DFT results

SnS2 (tin(IV) sulfide) (I-42d) by HSE06@PBE => calculated E_g (direct) 2.546 eV [lab value: SnS2 (CdI2 type (C6), P-3m1): smallest direct gap 2.88 eV (direct transition, optical absorption)]
ordered Mo0.75W0.25S2 (Imm2), +1.5% strain applied along the [100] axis by DFT-LDA => calculated E_g (direct) 1.482 eV
BiBaO2Cl (Cmcm) by DFT-LDA (remark: doubtful) => electron effective mass 0.85 m_0
CsKH6SnO6 (R3), (0001) plane strained biaxially by +2% by r2SCAN meta-GGA => electron effective mass 0.43 m_0
fcc nickel, (001) plane strained biaxially by +1.5% by SevenNet-0 (machine-learned potential) => volume 10.9 Å³/atom [lab value: unstrained Ni (Fm-3m): volume 10.94 Å³/atom (293 K, diffraction)]
KF (potassium fluoride) (Fm-3m) by GW (G₀W₀@PBEsol) => calculated E_g (direct) 9.543 eV [lab value: band gap 11.0 eV (NaCl structure, approximate value)]
Mn3Fe2Ni (Pmm2) by MACE-MPA-0 (machine-learned potential) => volume 11.1 Å³/atom
FeSrO2 (P4/mmm), (001) plane strained biaxially by +1.6% by GGA-PBE => DOS within ~0.2 eV of E_F 0.485 states/eV per atom, mean carrier speed at the Fermi energy 3.321 10⁵ m/s, spin polarization near the Fermi level -67.57 %, maximum spin magnetic moment on a single atom 2.835 μB [lab value: unstrained FeSrO2 (P4/mmm): ordered moment 3.6 μB (for Fe, 10 K, neutron powder diffraction)]
Ge2Si3C3Sn2 (R3m), (0001) plane strained biaxially by +0.8% by MACE-MPA-0 (machine-learned potential) => volume 17.4 Å³/atom
CrRuCl6, two-dimensional crystal by HSE06 hybrid DFT (remark: doubtful) => work function 6.27 eV
ordered PbGe0.25Sn0.75 (Cm) by MACE-MPA-0 (machine-learned potential) => frequency of the lowest Γ-point optical mode (negative values denote imaginary frequencies) 20.59 cm-1
Al4AsPSb2 (Fmm2) by GGA-PBE => ρ_calc 3.667 g/cm^3, mean nearest-neighbour distance 2.495 Å, unit-cell parameter a 8.370 Å, cell length b 16.78 Å, cell parameter along the c axis 11.80 Å
Ni13Gd3C2 (P6/mmm) by PBE+U => enthalpy of formation -0.25 eV/atom
SbSeI (antimony selenoiodide) (Pnma), (100) plane strained biaxially by -2.4% by PBE+D3(BJ) => longest center-to-vertex distance in the Sb coordination polyhedron 3.132 Å, strain perpendicular to the (100) plane 1.668 %
β-mercuric sulfide (F-43m) by BLYP => volume 29.1 Å³/atom [lab value: volume 25.05 Å³/atom (diffraction)]
Mo3WS4Se4 (P3m1), (0001) plane strained biaxially by +1.2% by PBE+D3(BJ) => strain energy 3.912 meV per atom, average in-plane stress (σ_xx + σ_yy)/2 (tensile > 0) 2.924 GPa
10H-silicon carbide (P3m1), +1.2% strain applied along the [1-100] axis by HSE06@PBE => calculated band-gap energy 2.86 eV [lab value: unstrained SiC (phase not stated): band gap 2.3 eV (298 K, one of two polymorphs)]
ordered GaP0.75As0.25 (Amm2) by GFN1-xTB (tight binding) => volume 22.8 Å³/atom
BaPbZr2O6 (Amm2), +1.5% biaxial strain in the (001) plane by GGA-PBE => calculated band-gap energy 3.34 eV
ordered Sn0.5Ge0.5O (P4/nmm), (001) plane strained biaxially by +0.75% by rev-vdW-DF2 => strain energy 0.877 meV per atom, average in-plane stress (σ_xx + σ_yy)/2 (tensile > 0) 1.381 GPa
VW2HfN2 (P4mm) by DFT-LDA => enthalpy of formation -0.96 eV/atom
h-boron nitride, at 2 GPa by GFN1-xTB (tight binding) => volume 8.3 Å³/atom [lab value: BN (P63/mmc) at ambient pressure: volume 9.04 Å³/atom (diffraction)]
ReVS4, two-dimensional crystal by GGA-PBE => mean nearest-neighbour distance 2.355 Å, thickness excluding van der Waals radii 3.055 Å, unit-cell parameter a 3.126 Å, cell length b 5.430 Å, mean bond length between the V site and its 6 nearest neighbours 2.353 Å
Sr3HfZr2O9 (P4/mmm) by r2SCAN meta-GGA => volume 14.1 Å³/atom
ordered In0.5Al0.5P (P-4m2) by PET-MAD-S 1.6 (machine-learned potential) => volume 23.0 Å³/atom
TlPd5As (P4/mmm), +1% strain applied along the [100] axis by PET-OMat-S (machine-learned potential) => volume 17.0 Å³/atom
ferroelectric orthorhombic zirconium oxide by GGA-PBEsol => unit-cell parameter a 5.258 Å, cell length b 5.054 Å, cell parameter along the c axis 5.074 Å, ρ_calc 6.070 g/cm^3, mean nearest-neighbour distance 2.068 Å, minimum nearest-neighbour distance for Zr 2.037 Å [lab value: a = 5.26, b = 5.068, c = 5.077 Å (diffraction, on the paper's own axes); ZrO2 (monoclinic, P21/c): density 5.65 g/cm³]
ReTe2 (R3m) by DFT-LDA => volume 24.3 Å³/atom
GeSiN2O (Cm), +1.2% uniaxial strain along [001] by GGA-PBEsol => longest center-to-vertex distance in the Si coordination polyhedron 1.745 Å, average lateral strain -0.132 %
SrTiO3 (strontium titanium oxide) (R3m) by GGA-PBE => volume 12.3 Å³/atom [lab value: SrTiO3 (Pm-3m): volume 11.85 Å³/atom (diffraction)]
SnTaO4 (Cmmm), at 3 GPa by r2SCAN+rVV10 => DOS within ~0.2 eV of E_F 0.228 states/eV per atom
HfSSe, two-dimensional crystal, uniaxial strain of +3.2% parallel to the shortest primitive vector, no Poisson relaxation by GGA-PBEsol => calculated E_g (direct) 1.363 eV